DFT results

We ran r2SCAN on magnesium germanide (P-62m) and found that its V/N is 19.9 Å³ per atom.
When K2ZrF6 (C2/c) is measured, the volume is 14.49 Å³/atom (295 K, diffraction). We ran HSE06 on potassium hexafluorozirconate (C2/c) and found that its V/N is 14.8 Å³ per atom.
When Mo1 S8 Ti2 Zr1 (C2/m) is calculated with r2SCAN+rVV10, the V/N is 20.0 Å³ per atom.
When Bi1 Cu2 K4 Sb1 (Amm2) is calculated with r2SCAN, the V/N is 33.3 Å³ per atom.
When Co1 Cu1 Pt1 Ti1 (P21/m) is calculated with r2SCAN, the V/N is 13.0 Å³ per atom.
In the lab, WIr (Pmma) shows a volume of 14.78 Å³/atom (diffraction). When B19 WIr (Pmma) is calculated with PET-OMAD-S (machine-learned potential), the V/N is 14.7 Å³ per atom.
We ran r2SCAN+rVV10 on Co6Zn2CdSi3 (Cmmm) and found that its V/N is 11.3 Å³ per atom.
When Al4 Ga2 La1 Pt1 (P4/mmm) is calculated with HSE06, the V/N is 18.9 Å³ per atom.